Calculated properties

With PBE, we obtain for InGaS3 [R-3, rhombohedral] (+0.75% uniaxial deformation along [0001]) a length of lattice vector a of 6.412 Å, a cell parameter along the c axis of 17.57 Å, a ρ of 4.472 g/cm3, an average nearest-neighbor distance of 2.474 Å, a shortest S–neighbor distance in the first coordination shell of 2.449 Å and a maximum distance from S to its first-shell neighbors of 2.765 Å.
With r2SCAN, we obtain for NbSi2C3 [I-4m2, tetragonal] (-1% uniaxial deformation along [001]) a length of lattice vector a of 3.177 Å, a cell parameter along the c axis of 13.82 Å, a ρ of 4.407 g/cm3, an average nearest-neighbor distance of 1.932 Å, a shortest C–neighbor distance in the first coordination shell of 1.899 Å and a maximum distance from C to its first-shell neighbors of 2.078 Å.
In experiments on Mg2Sn (Fm-3m) at ambient pressure, a = 6.765 Å (300 K) and the density is 3.53 g/cm³ (298 K). Calculations on antifluorite Mg2Sn [Fm-3m, cubic] (pressurized to 8 GPa) with r2SCAN yield a length of lattice vector a of 6.462 Å, a ρ of 4.119 g/cm3, an average nearest-neighbor distance of 2.798 Å, a shortest Sn–neighbor distance in the first coordination shell of 2.798 Å, a maximum distance from Sn to its first-shell neighbors of 2.798 Å and a volume change of -12.27 %.
Calculations on ordered Zr0.125Hf0.875Si [Pmmm, orthorhombic] with r2SCAN yield a length of lattice vector a of 3.866 Å, a b-axis lattice constant of 7.551 Å, a cell parameter along the c axis of 9.655 Å, a ρ of 9.223 g/cm3 and an average nearest-neighbor distance of 2.700 Å.
Calculations on BaPbTi2O6 [Imm2, orthorhombic] (-1% (001) biaxial strain) with PBE yield a length of lattice vector a of 5.695 Å, a b-axis lattice constant of 7.789 Å, a cell parameter along the c axis of 5.903 Å, a ρ of 6.802 g/cm3, an average nearest-neighbor distance of 2.015 Å and a shortest Ti–neighbor distance in the first coordination shell of 1.836 Å.
With PBE+U, we obtain for Tl2V3BiO8 [C2/m] a length of lattice vector a of 10.71 Å, a b-axis lattice constant of 6.200 Å, a cell parameter along the c axis of 7.202 Å and a conventional unit cell angle β of 122.4 degrees.
Calculations on Ge8SSe7 [Pm] (+1.2% uniaxial strain along [010]) with rev-vdW-DF2 yield a length of lattice vector a of 8.623 Å, a b-axis lattice constant of 3.918 Å, a cell parameter along the c axis of 11.04 Å, a ρ of 5.191 g/cm3, an average nearest-neighbor distance of 2.558 Å and a shortest Se–neighbor distance in the first coordination shell of 2.573 Å.
When MgCuSn (F-43m) is measured, a = 6.224 Å (diffraction). Calculations on half-Heusler MgCuSn with PBEsol yield a length of lattice vector a of 6.156 Å, a ρ of 5.881 g/cm3 and an average nearest-neighbor distance of 2.666 Å.
Calculations on Ga2Al2AsP3 [Fmm2, orthorhombic] with PBE yield a length of lattice vector a of 7.871 Å, a b-axis lattice constant of 7.871 Å, a cell parameter along the c axis of 11.12 Å, a ρ of 3.484 g/cm3, an average nearest-neighbor distance of 2.395 Å and a shortest Ga–neighbor distance in the first coordination shell of 2.388 Å.
With PBEsol, we obtain for ordered Sn0.5Si0.5O2 [Pc, monoclinic] (+3% uniaxial deformation along [010]) a length of lattice vector a of 5.221 Å, a b-axis lattice constant of 5.485 Å, a cell parameter along the c axis of 9.042 Å, a ρ of 3.311 g/cm3, an average nearest-neighbor distance of 1.686 Å and a shortest Sn–neighbor distance in the first coordination shell of 1.940 Å.
Calculations on CuPt-ordered In0.5Al0.5P [R3m, rhombohedral] (+2.25% uniaxial deformation along [11-20]) with PBE yield a length of lattice vector a of 4.049 Å, a cell parameter along the c axis of 19.80 Å, a ρ of 3.558 g/cm3, an average nearest-neighbor distance of 2.429 Å, a shortest In–neighbor distance in the first coordination shell of 2.531 Å and a maximum distance from In to its first-shell neighbors of 2.583 Å.
Experiment gives unstrained BN (cubic (β), F-43m) a density of 3480 kg/m³. Experiment gives unstrained BN (α-BN, graphite type, P-6m2) a = 2.504, c = 6.674 Å. With rev-vdW-DF2, we obtain for BN [P-6m2, hexagonal] (-1% (0001) biaxial strain) a length of lattice vector a of 2.487 Å, a cell parameter along the c axis of 6.515 Å, a ρ of 2.362 g/cm3, an average nearest-neighbor distance of 1.436 Å, a shortest B–neighbor distance in the first coordination shell of 1.436 Å and a maximum distance from B to its first-shell neighbors of 1.436 Å.
In experiments on NaNbO3 (R3c), a = 5.481, c = 13.685 Å (12 K, neutron powder diffraction). In experiments on NaNbO3 (orthorhombic, Pbcm), the density is 4.55 g/cm³. Calculations on N-phase NaNbO3 with PBE yield a length of lattice vector a of 5.541 Å, a cell parameter along the c axis of 13.90 Å, a ρ of 4.420 g/cm3, an average nearest-neighbor distance of 2.001 Å, a shortest O–neighbor distance in the first coordination shell of 1.891 Å and a maximum distance from O to its first-shell neighbors of 1.891 Å.
Experiment gives ZrNi (orthorhombic Cmcm) a = 3.262, b = 9.972, c = 4.103 Å (300 K, powder XRD, on the paper's own axes). With r2SCAN, we obtain for CrB-type ZrNi (-1.6% (001) biaxial strain) a length of lattice vector a of 3.218 Å, a b-axis lattice constant of 9.844 Å, a cell parameter along the c axis of 4.119 Å, a ρ of 7.633 g/cm3, an average nearest-neighbor distance of 2.650 Å and a shortest Ni–neighbor distance in the first coordination shell of 2.631 Å.
With PBEsol, we obtain for GeWO5 [I4mm, tetragonal] (pressurized to 6 GPa) a length of lattice vector a of 5.023 Å, a cell parameter along the c axis of 8.551 Å, a ρ of 5.180 g/cm3, an average nearest-neighbor distance of 1.781 Å, a shortest Ge–neighbor distance in the first coordination shell of 1.781 Å and a maximum distance from Ge to its first-shell neighbors of 1.789 Å.
Measurements on FeCO3 (siderite, R-3c) find a = 4.72, c = 15.46 Å and a density of 3.9 g/cm³ (given as specific gravity). With PBEsol, we obtain for siderite (FeCO3) (magnetic ordering: ferromagnetic) a length of lattice vector a of 4.679 Å, a cell parameter along the c axis of 14.87 Å, a ρ of 4.093 g/cm3 and an average nearest-neighbor distance of 1.459 Å.
With PBE, we obtain for PbCO4 [P4/nbm, tetragonal] a length of lattice vector a of 5.702 Å, a cell parameter along the c axis of 4.283 Å, a ρ of 6.753 g/cm3 and an average nearest-neighbor distance of 1.586 Å.
With PBE, we obtain for Ga4N2PAs [P3m1, trigonal] (+0.75% uniaxial deformation along [0001]) a length of lattice vector a of 3.591 Å, a cell parameter along the c axis of 12.01 Å, a ρ of 5.112 g/cm3, an average nearest-neighbor distance of 2.134 Å, a shortest N–neighbor distance in the first coordination shell of 1.979 Å and a maximum distance from N to its first-shell neighbors of 2.143 Å.
With r2SCAN, we obtain for InGaAl2As2Sb2 [Pm] (+2.4% biaxial strain in the (001) plane) a length of lattice vector a of 7.554 Å, a b-axis lattice constant of 4.360 Å, a cell parameter along the c axis of 7.348 Å, a ρ of 4.611 g/cm3, an average nearest-neighbor distance of 2.585 Å and a shortest Al–neighbor distance in the first coordination shell of 2.491 Å.
Calculations on ordered Hf0.5Zr0.5 [Cmmm, orthorhombic] (pressurized to 1.5 GPa) with PBE yield a length of lattice vector a of 3.189 Å, a b-axis lattice constant of 5.279 Å, a cell parameter along the c axis of 5.293 Å, a ρ of 10.05 g/cm3, an average nearest-neighbor distance of 3.084 Å and a shortest Hf–neighbor distance in the first coordination shell of 3.084 Å.
Calculations on YCrSi2O7 [Cmme] with PBE+U yield a length of lattice vector a of 7.732 Å, a b-axis lattice constant of 13.49 Å and a cell parameter along the c axis of 4.569 Å.
Calculations on Mo4Mn2B [Fd-3m, cubic] with PBE yield a length of lattice vector a of 11.45 Å.
With PBE, we obtain for Hf4Co7Ge6 [Im-3m, cubic] a length of lattice vector a of 7.838 Å, a ρ of 10.78 g/cm3, an average nearest-neighbor distance of 2.510 Å, a shortest Ge–neighbor distance in the first coordination shell of 2.425 Å and a maximum distance from Ge to its first-shell neighbors of 2.491 Å.
Calculations on CuNi3Sn2Bi [Cm, monoclinic] (+1% uniaxial deformation along [001]) with PBEsol yield a length of lattice vector a of 11.86 Å, a b-axis lattice constant of 3.979 Å, a cell parameter along the c axis of 5.277 Å, a ρ of 9.658 g/cm3, an average nearest-neighbor distance of 2.526 Å and a shortest Bi–neighbor distance in the first coordination shell of 2.558 Å.
With PBE, we obtain for Al3InP4 [Amm2] (+0.75% uniaxial strain along [100]) a length of lattice vector a of 3.999 Å, a b-axis lattice constant of 7.942 Å, a cell parameter along the c axis of 11.18 Å, a ρ of 2.988 g/cm3, an average nearest-neighbor distance of 2.403 Å and a shortest P–neighbor distance in the first coordination shell of 2.362 Å.
With PBEsol, we obtain for AuSn2Sb2 [Aea2, orthorhombic] (+2% (001) biaxial strain) a length of lattice vector a of 6.698 Å, a b-axis lattice constant of 12.31 Å, a cell parameter along the c axis of 6.275 Å, a ρ of 8.704 g/cm3, an average nearest-neighbor distance of 2.847 Å and a shortest Au–neighbor distance in the first coordination shell of 2.846 Å.
With PBE, we obtain for MoFeCo [Cmcm, orthorhombic] a length of lattice vector a of 4.725 Å, a b-axis lattice constant of 8.065 Å and a cell parameter along the c axis of 7.634 Å.
Calculations on Ti3Ta5C4 [P3m1, trigonal] (-1% uniaxial deformation along [0001]) with PBEsol yield a length of lattice vector a of 3.051 Å, a cell parameter along the c axis of 19.40 Å, a ρ of 11.64 g/cm3, an average nearest-neighbor distance of 2.273 Å, a shortest Ta–neighbor distance in the first coordination shell of 2.136 Å and a maximum distance from Ta to its first-shell neighbors of 3.051 Å.
Calculations on CrO [P42/mmc] (+1.6% biaxial strain in the (001) plane) with r2SCAN yield a length of lattice vector a of 2.984 Å, a cell parameter along the c axis of 5.313 Å, a ρ of 4.772 g/cm3, an average nearest-neighbor distance of 1.998 Å, a shortest Cr–neighbor distance in the first coordination shell of 1.998 Å and a maximum distance from Cr to its first-shell neighbors of 1.998 Å.
Calculations on Sr2MgMn2F10 [C2/m, monoclinic] with PBE+U yield a length of lattice vector a of 18.30 Å, a b-axis lattice constant of 6.082 Å, a cell parameter along the c axis of 7.942 Å and a conventional unit cell angle β of 109.6 degrees.
Calculations on Cs2Sn2Br3I3 [Pmmm] with PBE yield a length of lattice vector a of 5.881 Å, a b-axis lattice constant of 6.144 Å, a cell parameter along the c axis of 12.64 Å, a ρ of 4.084 g/cm3 and an average nearest-neighbor distance of 3.263 Å.
With PBE, we obtain for MgCd2ZnSe4 [Pm, monoclinic] a length of lattice vector a of 6.980 Å, a b-axis lattice constant of 4.260 Å, a cell parameter along the c axis of 7.398 Å, a ρ of 4.758 g/cm3, an average nearest-neighbor distance of 2.567 Å and a conventional unit cell angle β of 90.03 degrees.